Calculated properties

| Compound | Space group | System | Method | Remark | Result | experimental value |
|---|---|---|---|---|---|---|
| AuYSe$_2$ | C2/m | - | DFT-HSE06 | without LO-TO splitting | highest-frequency Γ mode without LO–TO splitting 253 cm^-1 | - |
| CdMg$_3$O$_4$ | P3m1 | keeping the Mg$_3$ZnO$_4$ lattice | DFT-HSE06 | - | theoretical direct gap E$_g$,dir 2.735 eV | - |
| SiSbH | R3m | - | rev-vdW-DF2 | - | lowest optical phonon frequency at Γ (imaginary shown as negative) 310.9 cm^-1 | - |
| TiW$_2$Si$_2$C$_5$ | R3m | uniaxially strained by +3% along [0001] | r2SCAN+rVV10 | - | mean atomic volume 12.0 Å^3/atom | - |
| Cd$_3$MgS$_4$ | R3m | biaxially strained by -1.5% in the (10$\bar{1}$0) plane | PET-OMAD-S (machine-learned potential) | - | energy difference ΔE with respect to the unstrained lattice 2.492 meV atom⁻¹; direction-averaged in-plane stress σ$_{ip}$ (positive for tension) -1.119 GPa | - |
| RhTa$_3$ | Pm$\bar{3}$n | - | HISS+SOC | - | theoretical band gap 0.00 eV | band gap 0 eV (A15, a metal, no gap) |
| Au$_4$Ca$_4$AsP$_3$ | Imm2 | - | DFT-r2SCAN | - | G$_{VRH}$ 38.06 GPa; VRH Young's modulus 97.72 GPa; maximum phonon frequency at Γ (simulation cell) 312.0 cm^-1; isotropic Poisson ratio (VRH) 0.284; longitudinal wave velocity of the polycrystalline aggregate 4.162 km/s; S-wave velocity of the polycrystalline material 2.286 km/s | - |
| Al$_2$Li | Fm$\bar{3}$m | - | DFT-r2SCAN | - | mean atomic volume 17.5 Å^3/atom | - |
| MoNb$_2$Hf | P4/mmm | - | PET-OMAD-S (machine-learned potential) | without LO-TO splitting | highest-frequency Γ mode without LO–TO splitting 212 cm^-1 | - |
| Ba2LuTaO6 | Fm-3m | - | SCAN+rVV10 | doubtful: the cell's symmetry or starting geometry may have kept it from a lower structure | theoretical direct gap E$_g$,dir 3.901 eV | - |
| Y$_4$SeS$_5$ | Cm | - | DFT-PBEsol | - | static dielectric constant ε$_0$ 16.6 | - |
| CdHg2Se2Te | Imm2 | on the lattice of MgHg2Se2Te | DFT-HSE06 | - | theoretical band gap 0.32 eV | - |
| Al$_3$GaP$_3$As | Pm | - | DFT-PBEsol | - | mean atomic volume 21.0 Å^3/atom | - |
| AlInP$_2$ | P3m1 | biaxially strained by +1.5% in the (0001) plane | DFT (LDA) | - | theoretical direct gap E$_g$,dir 1.438 eV | Al0.5In0.5P (alloy, F-43m): smallest direct gap 2.61 eV (film, 6e+17 carriers per cm³, p-type cladding layer in laser structure, photoreflectance) |
| wurtzite-stannite Cu$_2$MgSiSe$_4$ | - | +2.25% shear deformation between [010] and [100] | DFT-r2SCAN | - | average nearest-neighbor distance 2.357 Å; d$_{min}$(Si–first shell) 2.295 Å; longest Si–X distance (X = first-shell neighbor) 2.302 Å | - |
| chalcopyrite AgAlSe2 | I-42d | +2% uniaxial strain along [001], other dimensions held | GLLB-SC | - | theoretical direct gap E$_g$,dir 2.510 eV | unstrained AgAlSe2 (I-42d): band gap 2.55 eV |